Calculated properties

crystal & space group & case & theory & remark & result & experiment \\
\hline
Ba3 S5 Ti1 & I4/mcm & - & r²SCAN & - & ρ 4.10 g cm⁻³; energy relative to competing phases -6 meV per atom; E$_{coh}$ 5.04 eV atom⁻¹ & - \\
Cd2 Cl1 H1 Hg1 O3 & C2/m & (001) surface plane & HSE06, as a correction to r²SCAN+rVV10 & - & HSE06-calculated ionization energy (IE) 8.61 eV; HSE06 electron affinity 6.25 eV & - \\
Al1 Cu2 La1 S4 & P3$_{1}$21 & - & r²SCAN+rVV10 & - & volume per atom 20 Å^3/atom & - \\
C14 Li1 O9 Ta5 Ti16 & P1 & - & r²SCAN & - & ΔE$_{f}$ -1.7 eV atom⁻¹ & - \\
Ca3 Cd1 F8 & Pm$\bar{3}$m & - & r²SCAN & - & ΔE$_{f}$ -3.8 eV atom⁻¹ & - \\
AlNbTe2 & P-3m1 & - & GGA-PBEsol & - & volume per atom 23 Å^3/atom & - \\
ordered Mg$_{0.5}$Zn$_{0.5}$O & R$\bar{3}$m & - & HSEsol & - & volume per atom 9 Å^3/atom & - \\
C2 Sc3 Ti1 & P$\bar{3}$m1 & - & r²SCAN & the magnetic order is undecided & net magnetization 0.0 μB/atom & - \\
Rb3 S12 Sc8 & C2/m & - & r²SCAN+rVV10 & - & ΔE$_{f}$ -2.1 eV atom⁻¹ & - \\
Ge11 Hf6 & P1 & - & a learned potential, on a structure that the potential relaxed and DFT didn't & - & volume after relaxation with a machine-learning interatomic potential instead of DFT 18.24 Å^3/atom; formation energy from a machine-learning potential on its own relaxed structure without DFT relaxation -0.510 eV atom⁻¹; MLIP energy above competing phases (MLIP-relaxed structure, no DFT relaxation) 51 meV per atom & - \\
Cu3 Ge1 & Pm$\bar{3}$m & (111) surface plane, sites: 1 & RPA, on RPBE's structures & - & RPA adsorption energy of S -0.91 eV & - \\
Cu1 Te1 & R$\bar{3}$m & - & r²SCAN+D4 & - & ΔE$_{f}$ 0.0 eV atom⁻¹ & Cu1 Te1 (Pmmn): formation enthalpy = -23.6 kJ/mol (powder, 298 K, emf) \\
Na4 Sb3 Te8 Y1 & P4$_{3}$32 & - & r²SCAN & - & volume per atom 32 Å^3/atom & - \\
Cd4 Cl1 H1 S4 & P2$_{1}$/m & - & HSE & - & calculated band gap E$_{g}$ 2.6 eV & - \\
Nb3 Se2 Ti1 & C2/m & - & r²SCAN & - & ΔE$_{f}$ -0.8 eV atom⁻¹ & - \\
trirutile FeTa$_{2}$O$_{6}$ & - & - & r²SCAN+U & - & maximum atomic magnetic moment μ$_{max}$ 3.49 Bohr magnetons; net magnetization 0.00 T; energy gain of the FM state over the most stable alternative spin configuration -2 meV per magnetic atom & ordered moment = 4.08 μB (for Fe) \\